Simulation summary

1. Sn [P63/mmc]: vdW-DF-C09 (remark: doubtful) N(E) within ~0.2 eV of E_F 0.043 states/eV per atom
2. Fe1 Ni1 [Pm-3m, No. 221], 5 GPa: GGA-PBE N(E) within ~0.2 eV of E_F 1.541 states/eV per atom, spin polarization near E_F -81.01 %, largest atomic spin magnetic moment 2.749 μB [experiment: Fe0.5Ni0.5 (alloy, Fm-3m) at ambient pressure: ordered moment = 2.6 μB (for Fe, neutron diffraction and magnetometry)]
3. In2 O1 [Pn-3m, No. 224]: vdW-DF calculated band-gap energy 0.00 eV
4. ScTlS2 [P63/mmc], +2.4% biaxial strain in the (10-10) plane, other dimensions held: TPSS calculated smallest direct gap 1.891 eV
5. B2 HfCo [Pm-3m, No. 221]: LDA largest atomic spin magnetic moment 0.000 μB
6. ordered Mg0.5Cd0.25Zn0.25S [P3m1, No. 156]: PBE0@PBE calculated band-gap energy 3.76 eV
7. Al4 Ir2 Ni1 Pt1 [Pm, No. 6]: GGA-PBEsol Al-site bond length averaged over the 8 nearest neighbours 2.592 Å
8. WSeTe, sheet: MS2 (remark: doubtful) work function Φ 4.73 eV
9. ordered Zn0.5Hg0.5Te [P-4m2, No. 115]: MACE-MPA-0 (machine-learned potential) atomic volume 33.3 A^3/atom
10. ordered Cd0.5Hg0.5ClBr [P21/m, No. 11], P21/m chemical order, 67% hetero-pairs: HSEsol calculated band-gap energy 3.01 eV
11. Ge2 Hf1 Ni1 [Pmc21, No. 26], +1% equibiaxial strain in (001): LDA N(E) within ~0.2 eV of E_F 0.567 states/eV per atom
12. Al2 Cd1 S4 [Fd-3m, No. 227], 1.5 GPa: LDA calculated band-gap energy 2.45 eV [experiment: Al2 Cd1 S4 (tetragonal, I-4) at ambient pressure: band gap = 4.2 eV (approximate)]
13. MgO [Fm-3m], +1.6% biaxial strain in the (001) plane: GLLB-SC calculated smallest direct gap 8.000 eV [experiment: unstrained MgO (Fm-3m): band gap = 7.8 eV]
14. Al2 Ni1 [P-3m1, No. 164], +1.5% equibiaxial strain in (0001): MEAM (force field) (remark: without LO-TO splitting) highest optical phonon frequency at Γ 331 cm⁻¹
15. Mo2 Si6 V1 [Fmmm, No. 69]: GGA-PBE longest center-to-vertex distance in the V coordination polyhedron 2.620 Å
16. Al2 B3 Ga1 N6 [P3m1, No. 156], strained +3% in shear between [11-20] and [1-100]: GGA-PBEsol min. optical phonon freq. at Γ (imag. as negative) 102.6 cm⁻¹, orientationally averaged electronic relative permittivity ε_r,∞ 5.098, directionally averaged long-wavelength refractive index 2.258
17. Li1 Na1 Nb1 P1 S6 [R3, No. 146]: GW (G0W0@PBE) calculated band-gap energy 1.73 eV
18. Bi1 Sb1 Te3 [Cm, No. 8]: PBE+D3(BJ) heat of formation -0.12 eV per atom
19. BaPbSn2O6 [Pm]: GGA-PBE hole effective mass (harmonic mean over directions) 1.311 m_0
20. Eu3 Fe1 O1 [Pm-3m, No. 221], -2% equibiaxial strain in (110): GGA-PBE (remark: doubtful) N(E) within ~0.2 eV of E_F 2.232 states/eV per atom, spin polarization near E_F 39.43 %
21. ordered GeS0.375Se0.625 [C2/m, No. 12]: PW91 heat of formation -0.28 eV per atom
22. hexagonal WC [P-6m2, No. 187]: MACE-MPA-0 (machine-learned potential) atomic volume 10.2 A^3/atom [experiment: volume = 10.32 Å³/atom (diffraction)]
23. SiGe [Imm2], -2.25% biaxial strain in the (100) plane, other dimensions held: PET-OMAD-S (machine-learned potential) E(ε) − E(0) 13.23 meV/atom, mean biaxial stress (tension positive) -4.592 GPa
24. Bi6Te5Se [P3m1], +2% uniaxial strain along [1-100]: PET-OMAD-S+D3(BJ) (machine-learned potential) atomic volume 31.0 A^3/atom
25. Hf1 N4 Si2 [R3m, No. 160]: GFN1-xTB (tight binding) atomic volume 10.1 A^3/atom
26. Co4 Pd1 Pt3 [Pmmm, No. 47], 16 GPa: revTPSS N(E) within ~0.2 eV of E_F 0.907 states/eV per atom, spin polarization near E_F -58.74 %, largest atomic spin magnetic moment 1.812 μB
27. Co2 Ni6 Pd3 Pt1 [Pmm2, No. 25]: MACE-MPA-0 (machine-learned potential) atomic volume 12.6 A^3/atom
28. spinel Zr3N4: LDA atomic volume 13.0 A^3/atom [experiment: Zr3N4 (I-43d): volume = 10.94 Å³/atom (diffraction)]
29. Au3 Cs1 Se2 [P-3m1, No. 164], under biaxial strain of -2.25% in the (10-10) plane, other dimensions fixed: GGA-PBEsol avg. NN distance r_NN 2.641 Å, shortest Au nearest-neighbour distance 2.447 Å, longest center-to-vertex distance in the Au coordination polyhedron 2.449 Å
30. Ga5 In1 P6 [Cm, No. 8]: r²SCAN hole effective mass (harmonic mean over directions) 0.273 m_0
31. Ba3 O9 Sn1 Ti2 [Amm2, No. 38]: GGA-PBEsol atomic volume 13.2 A^3/atom
32. C1 N2 Zr3 [C2/m, No. 12]: vdW-DF-cx N(E) within ~0.4 eV of E_F 0.292 states/eV per atom, energy relative to the C2/m ordering with 44% unlike pairs 8.592 meV/atom